Task: estimate the HSE06+D3 result for tetragonal spinel LiZnNbO4 [P4322].
Answer: calculated smallest valence-to-conduction band separation at the same k-point 4.84 eV

Q: What does PBE0 give for CeIr2 [Fd-3m]?
A: The spin moment of cerium is 1.01 μ_B.

Q: What does r2SCAN meta-GGA give for orthorhombic aluminum tungstate?
A: The calculated smallest valence-to-conduction band separation at the same k-point is 5.05 eV.

Task: estimate the DFT-LDA result for Eu2W3O12 [C2/c].
Answer: formation energy from the elements -2.74 eV/atom

Q: What does PBE+D3 give for cubic thallium iodide (remark: without LO-TO splitting)?
A: The ω_max(Γ) is 33 1/cm.
Experimentally, it has a zone-centre TO phonon of 53 cm⁻¹ (CsCl type, infrared absorption).

Task: estimate the SCAN result for cubic Y2O3 [Ia-3].
Answer: length of lattice vector a 10.597 Å
Experimentally, it has a = 10.643 Å (298 K, diffraction).

Task: estimate the DFT-LDA result for HoPt3 [Pm-3m].
Answer: V/N 16.2 Å³/atom
As measured, it has a volume of 16.78 Å³/atom (diffraction).

Q: What does QSGW with the vertex give for α-alumina [R-3c] (on the r2SCAN structure)?
A: The calculated smallest valence-to-conduction band separation at the same k-point is 10.28 eV.
Experimentally, it has a band gap of 9.1 eV (corundum, 300 K, normal-incidence specular reflectance).